First-principles data

DFT (PBE) gives Sc₃InAlN₅ (space group R3m) a lowest zone-centre optic mode frequency (negative when imaginary) of 96.66 1/cm, an average high-frequency dielectric constant of 8.967 and a polarization-averaged long-wavelength refractive index of 2.995.
DFT (PBE) predicts that MnFe₂CoB₂ (space group Cm) (ε_biax = +1.6% in the (001) plane) has a length of lattice vector a of 7.177 Å, a lattice parameter b of 4.246 Å, a c of 5.051 Å, a volumetric mass density of 7.573 g cm⁻³, a ⟨d_NN⟩ of 2.142 Å and a smallest first-neighbour distance of boron of 2.106 Å.
DFT (PBEsol) predicts that La₂Y₂Si₃ (space group P-6m2) has a formation energy per atom of -0.36 eV atom⁻¹.
In the lab, unstrained NbCo2 (Fd-3m) shows a volume of 12.95 Å³/atom (diffraction). DFT (PBEsol) gives C36 NbCo₂ (space group P6₃/mmc) (ε_[1-100] = +1.6%, uniaxial) a volume of 12.3 Å^3/atom.
DFT (PBEsol) gives CSi3 (space group P3m1) (-2.4% uniaxial strain along [0001]) a length of lattice vector a of 3.390 Å, a c of 5.782 Å, a volumetric mass density of 2.778 g cm⁻³, a ⟨d_NN⟩ of 2.010 Å, a smallest first-neighbour distance of silicon of 1.896 Å and a maximum first-shell bond length around silicon of 2.316 Å.
Measurements on Si0.5Ge0.5 (diamond-type random alloy, Fd-3m) find a highest zone-centre phonon of 490 cm⁻¹ (film, 300 K, Raman scattering). DFT (PBEsol) predicts that zinc-blende SiGe (remark: without LO-TO splitting) has a highest Γ-point phonon frequency of 406 1/cm.
DFT (PBEsol) gives ThNi₂Ge₂ (space group I4/mmm) (ε_biax = +0.75% in the (001) plane) a near-Fermi-level density of states (DOS, window half-width ≈ 0.2 eV) of 0.552 states/eV per atom, a strain energy of 1.412 meV atom⁻¹ and a mean biaxial stress (tension positive) of 1.712 GPa.
PBE+D3(BJ) gives PtSSe (space group C2/m) (ε_[001] = -1.5%, uniaxial) a volume of 18.8 Å^3/atom.
DFT (PBEsol) predicts that 4H-Au (space group P63/mmc) (remark: doubtful) has an average band velocity magnitude at E_F of 13.03 10⁵ m/s.
DFT (PBE) gives Al₄PAs₃ (space group Pmm2) a lowest zone-centre optic mode frequency (negative when imaginary) of 87.22 1/cm, an average high-frequency dielectric constant of 9.200 and a polarization-averaged long-wavelength refractive index of 3.033.
SevenNet-0 (machine-learned potential) predicts that ilmenite-type MgSnO₃ (ε_[0001] = +0.75%, uniaxial) has a strain energy of 0.325 meV atom⁻¹ and a σ (uniaxial, tension positive) of 1.195 GPa.
DFT (PBEsol) gives Hg₃Ag₃P₂ (space group Pmmm) a volume of 25.6 Å^3/atom.